When BaSrCoGe [Pm] (2 + 2 superlattice) is calculated with PET-OMat-S (machine-learned potential), the ΔE_f is -0.2 eV atom⁻¹.

When ZrV2C [Cmcm, No. 63] is calculated with revTPSS, the DOS within ~0.4 eV of E_F is 0.825 states/eV per atom.

When a sheet of PbAt2 is calculated with TASK, the calculated smallest valence-to-conduction band gap at the same k-point is 3.704 eV.

When HfRuGe [Pnma, No. 62] is calculated with vdW-DF3-opt2, the DOS within ~0.4 eV of E_F is 0.449 states/eV per atom.

We ran PET-OMat-S (machine-learned potential) on Sc2GeTe [R-3m, No. 166] and found that its ΔE_f is -1.0 eV atom⁻¹.

We ran DFT-r2SCAN on MgZnC [P4/nmm] (1 + 1 superlattice) and found that its energy at which optical absorption first reaches 10 per micrometre is 2.692 eV, its reflectivity at 589 nm is 29.22 %, its real part of the complex refractive index at 589 nm is 3.335, its absorption index k at 589 nm is 0.232, its real part of the complex refractive index at 193 nm is 2.367 and its absorption index k at 193 nm is 2.224.

We ran LAK on CaRhO [P42/mmc, No. 131] (remark: doubtful: it includes the strain energy of another functional's geometry) and found that its ΔE_f is -1.4 eV atom⁻¹.

When NbRu2Al [P4/mmm] is calculated with PET-OMat-S (machine-learned potential), the incompressibility is 221 GPa.

When ordered Si0.5Sn0.25Ge0.25 [P-4m2, No. 115] (SL with (m, n) = (2, 2)) is calculated with MACE-MPA-0 (machine-learned potential), the atomic volume is 24 Å³ per atom.

We ran MACE-MPA-0 (machine-learned potential) on Cu4InSb [F-43m, No. 216] and found that its VRH shear modulus G is 28.00 GPa, its isotropic Young's modulus in the Voigt–Reuss–Hill (VRH) scheme is 75.60 GPa, its elastic tensor component C11 is 107.1 GPa, its elastic tensor component C12 is 72.39 GPa, its elastic tensor component C44 is 38.57 GPa and its Poisson's ratio (Hill) is 0.350.

When Pb2Sn4S4TeSe [Cm, No. 8] (SL with (m, n) = (2, 2)) is calculated with PET-MAD-S 1.6 (machine-learned potential), the ΔE_f is -0.5 eV atom⁻¹.

We ran mBJ on CdHgS2 [R3m] and found that its calculated E_g is 1.4 eV.

We ran DFT-r2SCAN on BaSrAu2As2 [P-3m1] (1 + 1 superlattice) and found that its reflectivity at 589 nm is 42.34 %, its real part of the complex refractive index at 589 nm is 4.019, its absorption index k at 589 nm is 1.641, its real part of the complex refractive index at 193 nm is 1.595 and its absorption index k at 193 nm is 1.486.

When GeSe2 [I-42d] is calculated with DD-PBE0, the median of the optical transition energies is 5.532 eV.

We ran PBEsol+DMFT on Mn2VSi [F-43m] and found that its largest screened d-shell local moment in the paramagnetic phase is 1.599 μB, its highest instantaneous on-site magnetic moment of the d electrons is 2.384 μB and its quasi-particle mass in units of the bare band mass is 2.822.

When TaS2 [R-3m] is calculated with rev-vdW-DF2, the atomic volume is 19 Å³ per atom. In experiments on TaS2 (Fmm2), the volume is 35.06 Å³/atom (diffraction).

We ran DFT-PBEsol on TiAlRu [Pmmm, No. 47] (SL with (m, n) = (1, 1)) and found that its ΔE_f is -0.5 eV atom⁻¹.

When B2 ScPd is calculated with DFT (LDA) (remark: doubtful: it includes the strain energy of another functional's geometry), the ΔE_f is -0.9 eV atom⁻¹. In experiments on ScPd (Pm-3m), the formation enthalpy is -178 kJ/mol (give or take 0.023, by direct synthesis calorimetry).

We ran optB88-vdW on Ir4In3Pb3 [P2/m, No. 10] (SL with (m, n) = (1, 1)) and found that its ΔE_f is 0.3 eV atom⁻¹.

We ran DFT-PBEsol on Ni6SiGe [R-3m] (2 + 2 superlattice) and found that its ΔE_f is -0.4 eV atom⁻¹.

We ran DFT-PBEsol on LaWN2 [P4/mmm, No. 123] and found that its elastic tensor component C33 is 205.9 GPa, its elastic tensor component C44 is 95.13 GPa, its Poisson's ratio (Hill) is 0.239, its polycrystalline longitudinal sound velocity is 6.017 km s⁻¹, its transverse wave speed c_T in a polycrystalline solid is 3.524 km s⁻¹ and its Debye temperature Θ_D from the average sound velocity is 482.6 K.

When Pb3SeSI2 [Cm, No. 8] (SL with (m, n) = (1, 1)) is calculated with DFT-PBEsol, the calculated E_g is 1.2 eV.

When TiCrMo2C2N2 [P3m1] (1 + 1 superlattice) is calculated with PET-OMat-S (machine-learned potential), the ΔE_f is -0.4 eV atom⁻¹.

When tetragonal BaTiO3 is calculated with DFT-HSE06, the calculated E_g is 3.3 eV. Experimentally, it has a band gap of 3.1 eV (undoped, approximate).